First-principles data

According to r2SCAN+D3, La₂ZrS₅ (Pnma) has a unit-cell edge length a of 11.487 angstrom, a unit-cell edge length b of 8.213 angstrom and a c-axis length of 7.391 angstrom. Measurements on it find a = 11.478, b = 8.201, c = 7.38 Å (100 K, diffraction, on the paper's own axes). According to PET-MAD (a learned potential that was trained on r2SCAN), at its own relaxed structure and not DFT's, ilmenite magnesium titanate has a mean atomic volume of 10.2 A^3/atom. Experimentally, it has a volume of 10.26 Å³/atom (diffraction). At the r2SCAN+D4 level, cubic BaSnO3 (Pm-3m) shows a modulus of elasticity in shear (isotropic) of 104 GPa, a Young's modulus of a randomly oriented polycrystal of 258 GPa, an aggregate Poisson's ratio of 0.234, an elastic stiffness c11 of 299 GPa, an elastic stiffness c12 of 92.6 GPa and an elastic stiffness c13 of 92.6 GPa. As measured, it has a shear modulus of 99.9 GPa (cubic, ceramic, 298 K, about 95% dense), a Young's modulus of 244 GPa (cubic, ceramic) and a Poisson's ratio of 0.22 (cubic, ceramic, 298 K, about 95% dense, derived from measured E and G). At the BLYP level, Heusler Rh₂CuSn (Fm-3m) shows a unit-cell edge length a of 6.331 angstrom. In experiments on it, a = 6.146 Å (Heusler). According to vdW-DF2, tetrahydroxydiboron (H₄B₂O₄) (P2₁/c) has a mean atomic volume of 9.5 A^3/atom. In the lab, it shows a volume of 8.98 Å³/atom (273 K, diffraction). According to vdW-DF3-opt2, half-Heusler MnIrSn (remark: in its own antiferromagnetic order) has a magnetic moment of 0.00 μB/atom. At the revPBE level, neodymium aluminate (NdAlO₃) (R-3c) shows a mean atomic volume of 11.1 A^3/atom. Experiment gives it a volume of 10.69 Å³/atom (diffraction). According to LDA, BiPS4 (Ibca) has a computed VBM–CBM gap of 1.27 eV. At the HSEsol level, pyrite-type silicon diarsenide shows a unit-cell edge length a of 5.979 angstrom. When it is measured, a = 6.023 Å (diffraction). According to PBE, AlV4S8 (F-43m) has a m_spin(V) of 0.71 μB. According to HSEsol, sodium bromate (NaBrO₃) (P2₁3) has a computed VBM–CBM gap of 6.49 eV. In the lab, NaBrO3 (P213) shows an optical gap of 4.85 eV (single crystal, fundamental absorption, indirect transitions, optical absorption). At the revPBE+D3 level, CaZn₂N₂ (P-3m1) shows a computed lowest direct bandgap of 0.85 eV. Experiment gives CaZn2N2 (P-3m1) a band gap of 1.8 eV (trigonal P-3m1, powder, 300 K, diffuse reflectance). At the rev-vdW-DF2 level, RbCuZrS₃ (Cmcm) shows a unit-cell edge length a of 3.751 angstrom, a unit-cell edge length b of 14.534 angstrom and a c-axis length of 9.783 angstrom. When it is measured, a = 3.76 Å (single crystal, 293 K, single-crystal X-ray diffraction, on the paper's own axes). According to rVV10, Cs₂SnP₂Se₆ (P2₁/c) has a formation energy from the elements of -0.59 eV per atom. At the r2SCAN0 level, NaCaB₅O₆(OH)₆·5H₂O (P-1) shows a computed VBM–CBM gap of 8.15 eV. At the PBEsol level, vulcanite CuTe (Pmmn) shows a formation energy from the elements of -0.05 eV per atom. Experimentally, CuTe (Pmmn) has a formation enthalpy of -23.5 kJ/mol, or -0.122 eV per atom (give or take 0.016, at 298 K, from the electromotive force of cells). At the HSE06 level, full-Heusler Ru₂VGe shows a unit-cell edge length a of 5.966 angstrom. At the PET-OMATPES (a learned potential that was trained on r2SCAN), at its own relaxed structure and not DFT's level, aluminum oxychloride (AlOCl) (Pmmn) shows a formation energy from the elements of -2.64 eV per atom. In experiments on it, the formation enthalpy is -794.8 kJ/mol (powder, 298 K, solution calorimetry). According to HSE06, Mg₃Al₂Si₃O₁₂ (Ia-3d) has a mean atomic volume of 9.4 A^3/atom. Experiment gives Mg3Al2Si3O12 (Ia-3d) a volume of 9.39 Å³/atom (300 K, diffraction). According to BLYP, Ag2In2GeSe6 (Cc) has a unit-cell edge length a of 13.411 angstrom, a unit-cell edge length b of 7.892 angstrom, a c-axis length of 13.403 angstrom and an angle β between lattice vectors a and c of 108.97 degrees. Experimentally, it has a = 12.692, b = 7.492, c = 12.644 Å (on the paper's own axes). At the LDA level, cadmium chromium sulfide thiospinel shows a m_spin(Cr) of 2.49 μB. When it is measured, the ordered moment is 3 μB (normal cubic spinel, single crystal, for Cr, 2 K, SQUID magnetometry). According to LAK, orthorhombic I (Cmce) has a computed lowest direct bandgap of 1.71 eV. In experiments on it, the band gap is 1.3 eV. According to rev-vdW-DF2, ZnMn2O4 (I41/amd) has a mean atomic volume of 10.8 A^3/atom. In the lab, ZnMn2O4 (I41/amd) shows a volume of 10.80 Å³/atom (diffraction). According to RPBE, rock-salt LaTe (Fm-3m) has a unit-cell edge length a of 6.547 angstrom. As measured, it has a = 6.429 Å (NaCl type). At the CAM-B3LYP level, inverse spinel cobalt gallate (Imma) (structure optimized with r2SCAN+U) shows a computed VBM–CBM gap of 5.87 eV. Experiment gives CoGa2O4 (spinel, Fd-3m) an optical gap of 3.55 eV (single crystal, ellipsometry). According to r²SCAN, Pr3Ga3Ge2O10S3 (P-62c) (remark: 4f levels left out) has a computed VBM–CBM gap of 3.70 eV. According to MS2, Pd₂MnSn (Fm-3m) has a mean atomic volume of 16.2 A^3/atom. As measured, it has a volume of 16.25 Å³/atom (diffraction). According to r2SCANh, lakargiite (calcium zirconate) has a modulus of elasticity in shear (isotropic) of 96.1 GPa, a Young's modulus of a randomly oriented polycrystal of 242 GPa, an aggregate Poisson's ratio of 0.259, an elastic stiffness c11 of 318 GPa, an elastic stiffness c12 of 92.9 GPa and an elastic stiffness c13 of 121 GPa. In experiments on it, the Young's modulus is 180 GPa (ceramic). According to vdW-DF3-opt2, zirconium trichloride (ZrCl₃) (P6₃/mcm) has a m_spin(Zr) of 0.00 μB. At the revPBE level, EuIn₂As₂ (P6₃/mmc) shows a m_spin(Eu) of 6.82 μB. At the PET-OMat (a learned potential that was trained on PBE), at its own relaxed structure and not DFT's level, MnP-type PdGe (Pnma) shows a mean atomic volume of 16.6 A^3/atom. Experimentally, it has a volume of 15.75 Å³/atom (diffraction). According to r2SCAN0, cesium thiocyanate (CsSCN) (Pnma) has a TD of 144 K. In the lab, it shows a Debye temperature of 132 K (from elastic constants, from room-temperature ultrasonic elastic constants).